WSSe [R3m] by optB88-vdW -> calculated smallest direct gap 1.677 eV; vs experiment: WSSe (alloy, P63/mmc): optical gap 1.77 eV (1 layer, micro-photoluminescence peak)
Ga$_2$SSe [P2$_1$/m, No. 11] by HSE06+D3(BJ) -> calculated smallest direct gap 2.164 eV, hole mass (harmonic mean over directions) 0.405 m_e
CdHgMg$_4$Se$_8$Sn$_2$ [Pm, No. 6] by HSE06 -> calculated smallest direct gap 2.026 eV
O$_6$Sc$_2$SrZr [P4/mmm, No. 123], with the lattice vectors of SrAl$_2$ZrO$_6$ by PBEsol -> calculated smallest direct gap 1.171 eV